PBE predicts that CaF2Na2O (P4/mmm, tetragonal) (-1% biaxial strain in the (001) plane) has an E_strained − E_unstrained of 1.003 meV atom⁻¹ and a mean in-plane stress (negative in compression) of -0.982 GPa.
PET-OMat-S (machine-learned potential) gives ordered CoNiSn0.5Si3.5 (Fmm2, orthorhombic) (remark: without LO-TO splitting) a highest Γ-point phonon frequency of 390 cm-1.
LDA gives N2TaW (P-6m2, hexagonal) (remark: doubtful: it includes the strain energy of another functional's geometry) an enthalpy of formation of -1.06 eV/atom.
PBEsol gives I6NaSn2Tl (P4/mmm, tetragonal) (remark: without LO-TO splitting) a highest Γ-point phonon frequency of 122 cm-1.
rigid-ion Morse (force field) predicts that Ba3O9Ti2Zr (Pmm2, orthorhombic) (remark: doubtful) has a volume per atom of 13.5 Å³/atom.
LAK gives AuInMg2 (Pmm2, orthorhombic) (remark: doubtful: it includes the strain energy of another functional's geometry) an enthalpy of formation of -0.20 eV/atom.
When In (I4/mmm) is measured, the volume is 25.49 Å³/atom (diffraction). r2SCAN predicts that In (I4/mmm) has a volume per atom of 26.7 Å³/atom.
When unstrained HfO2 (monoclinic, P21/c) is measured, the smallest direct gap is 5.61 eV (powder, 300 K, diffuse reflectance). r2SCAN gives HfO2 (P42/nmc) (+4.5% biaxial strain in the (001) plane, other dimensions held) a theoretical lowest direct band-gap energy E_dir of 4.145 eV.